KH2N (P42/ncm), (100) surface, 12.4 Å film | DFT-PBEsol | calculated minimum direct band gap: 2.066 eV
In₃PAsSb(010) surface (No. 8), t_film = 4.4 Å | DFT-PBE | calculated minimum direct band gap: 1.617 eV
PbCdTe2 (R-3m), (11-20) surface, 6.6 Å film | DFT-PBEsol (remark: doubtful: the gap is so narrow that the bands may be crossed or inverted) | calculated minimum direct band gap: 0.171 eV
ordered Sn₀.₅Si₀.₅O₂(100) surface (No. 82), t_film = 7.9 Å | DFT-PBE | calculated minimum direct band gap: 3.055 eV
GeSi₂N₄(010) surface (No. 11), t_film = 5.9 Å | HSE06@PBE | calculated minimum direct band gap: 2.903 eV
CuPt-ordered InAs₀.₅Sb₀.₅(112̄0) surface, t_film = 8.9 Å | DFT-PBE | calculated minimum direct band gap: 0.734 eV; vs observed: InAs0.5Sb0.5 (alloy, zinc blende, F-43m): band gap = 0.11 eV (film, 5 K, magneto-infrared transmission)
In₂GaAlN₄ (No. 156) | r2SCAN+D3(BJ) | calculated minimum direct band gap: 0.881 eV
Pb2TeS (P4/mmm), (110) surface, 9.5 Å film | TPSS | calculated minimum direct band gap: 0.370 eV
ZnSnS₂ (No. 160), nanosheet, thickness 1 layer | PBE0@PBE | calculated minimum direct band gap: 3.515 eV
hexagonal gallium monosulfide, nanosheet, N = 3 layers | GLLB-SC | calculated minimum direct band gap: 3.312 eV; vs observed: bulk GaS (P63/mmc): smallest direct gap = 2.92 eV (modulated reflectance at room temperature)
GaAl₂As₃ (No. 44) | DFT-HSE06 | calculated minimum direct band gap: 2.267 eV
wurtzite GaP (P63mc), (10-10) surface, 6.7 Å film | HSE06@PBE | calculated minimum direct band gap: 2.422 eV; vs observed: GaP (P63mc): band gap = 2.19 eV (nanostructure, film, 10 K, photoluminescence excitation)
Mo2SeS3 (Cm) | GLLB-SC | calculated minimum direct band gap: 1.841 eV
SnGe₂O₆(001) surface (No. 15), t_film = 5.3 Å | DFT-HSE06 | calculated minimum direct band gap: 2.873 eV
ZB indium monophosphide | LAK | calculated minimum direct band gap: 1.404 eV; vs observed: band gap = 1.35 eV (sphalerite, at Γ)
ordered WS₁.₅Te₀.₅ (No. 26), nanosheet, thickness 1 layer | vdW-DF-C09 | calculated minimum direct band gap: 1.629 eV